Calculated properties

PBE+D3(BJ) run on Al3Cu2 in R-3m, no. 166, Au at the Cu position, 25% Au finished: density of states within about 0.4 eV of the Fermi energy = 0.306 states/eV per atom
PET-OMat-S (machine-learned potential) run on Mo3S8W, sheet finished: formation enthalpy = -0.88 eV atom⁻¹
DFT (PBE) run on Mn3Sn(0001) surface in P6_3/mmc, no. 194, 4.3 Å film finished: spin polarization around the Fermi energy = -42.25 %, highest spin moment of any atom = 3.096 μ_B
PET-OMAD-S (machine-learned potential) run on Al5As3P2 in Cm, no. 8 finished: formation enthalpy = -0.48 eV atom⁻¹
AM05 run on MoSi4W in C2/m, no. 12 finished: density of states within about 0.2 eV of the Fermi energy = 0.083 states/eV per atom
DFT (PBE) run on cubic AlP(110) surface, 11.6 Å film finished: E_vac − E_CBM = 4.51 eV
DFT (PBEsol) run on Al2AsIn2P3 in Amm2, no. 38, neutral As on the Al site (next to 4 P), 32-atom cell finished: calculated width of the largest electronic gap close to EF = 0.450 eV, calculated energy gap between occupied and unoccupied states = 0.450 eV
r²SCAN+rVV10 run on Pb5SeTe4 in R-3m, no. 166 finished: calculated band-gap energy = 0.86 eV
PET-OMAD-S (machine-learned potential) run on AuIrTi6 in Pm-3, no. 200, Cd at the Au position, 1 in 4 finished: energy of substitution = 1.63 eV
PET-OMat-S (machine-learned potential) run on Hf3N4Ti in Pm-3m, no. 221, Zr at the Ti position, 1 in 4 finished: energy of substitution = -0.14 eV
WC+SOC run on Nb3Ta(110) surface in Fm-3m, no. 225, 11.7 Å film finished: work function Φ = 4.65 eV
DFT (PBE) run on Ti2CN in R-3m, Hf substituting for Ti, 1 in 14 finished: unit-cell parameter a = 3.051 angstrom, lattice constant c = 14.98 angstrom, average bond length at the dopant site (6 nearest neighbors) = 2.205 angstrom, ΔV_atom/V_atom = 1.861 %
r2SCAN meta-GGA run on Al2In2BP5 in Cm finished: formation enthalpy = -0.38 eV atom⁻¹
DFT (PBE) run on Al2Cu2Pt in C2/m, no. 12 finished: shortest interatomic distance = 2.536 angstrom
PBEsol+D3(BJ) run on HNa2 in P-3m1, no. 164, neutral interstitial H, 27-atom cell, H-rich (remark: doubtful: it includes the strain energy of another functional's geometry) finished: energy of formation = -0.11 eV
r2SCAN meta-GGA run on AlGa2InP4 in Pm, no. 6 (remark: doubtful: it includes the strain energy of another functional's geometry) finished: formation enthalpy = -0.51 eV atom⁻¹
r²SCAN+D3(BJ) run on S5SeW3 in Cm, no. 8, sheet, 1 layer finished: electron band mass = 0.31 m_0
PW91 run on SrAlSi in P-6m2, Bi substituting for Si, 1 in 8 finished: energy of substitution = 0.75 eV
PET-OMat-S (machine-learned potential) run on RbCdBr3 in Pm-3m finished: Hill shear modulus = 10.20 GPa, polycrystalline Young's modulus (Hill) = 26.94 GPa, second-order elastic constant C11 = 44.32 GPa, second-order elastic constant C12 = 15.31 GPa, second-order elastic constant C44 = 8.04 GPa, ν_VRH = 0.320
DFT (PBE) run on Na2PdC2 in P-3m1, (11-20) surface, 8.9 Å film finished: calculated Eg (direct) = 0.713 eV; vs experimental value: bulk Na2PdC2 (P-3m1): smallest direct gap = 2.09 eV (powder, diffuse reflectance)
RPBE run on Al3AsSb2 in P-4m2, neutral Sb vacancy (site 3 of 3), 24-atom cell (remark: doubtful) finished: total magnetic moment per cell = 0.332 μ_B, highest spin moment of any atom = 0.073 μ_B
DFT (PBEsol) run on Ge3Si in C2/m, (100) surface, 6.5 Å film, hydrogen-capped finished: ionization potential (IP) = 4.66 eV
EAM (force field) run on MoTaW14 in I-42m, no. 121 finished: bulk modulus B = 264 GPa
DFT (PBE) run on HfN2Ti(110) surface in P4/mmm, no. 123, 6.6 Å film finished: work function Φ = 2.40 eV
AM05 run on CuS3Ta(001) surface in Pnma, no. 62, 17.5 Å film finished: ionization potential (IP) = 5.44 eV
r2SCAN meta-GGA run on Br3ClIn4 in Cm, no. 8 finished: electron band mass = 0.26 m_0
DFT (PBE) run on NW in P3m1, no. 156, C at the N position, under +1.2% of biaxial strain in the (0001) plane, 1 in 18 finished: energy of substitution = -0.70 eV
PBE+D3(BJ) run on Bi3SbSe6, neutral Se vacancy (site 3 of 6) in a sheet, 20-atom cell, from the pure elements (remark: doubtful: it includes the strain energy of another functional's geometry) finished: energy of formation = 2.22 eV
revPBE run on CoCu2 in P-3m1, no. 164 finished: magnetization M = 0.55 μB/atom
PET-MAD-S 1.6 (machine-learned potential) run on GePd2Sn(100) surface in Pmn2_1, no. 31, 3.6 Å film finished: γ_surf = 0.90 J/m2
HSE06@PBE run on WMoTe4 in C2/m, sheet, 2 layers finished: calculated band-gap energy = 1.43 eV
r2SCAN meta-GGA run on W, (110) film, about 9 Å thick, with Ta for the outermost W finished: work function Φ = 4.84 eV